{"compound": "C6H9NO5S", "space_group": "P21", "method": "r²SCAN+rVV10", "volume [Å³ per atom]": 9.0, "measured": "volume = 9.53 Å³/atom (293 K, diffraction)"}
{"compound": "monoclinic Ti₃O₃N₂", "space_group": "Cm, monoclinic", "method": "r2SCAN", "electron mass (along b) [m_e]": 0.46, "electron mass (at 11° from the normal to the ab plane) [m_e]": 1.7, "electron mass (at 11° from a) [m_e]": 7.1}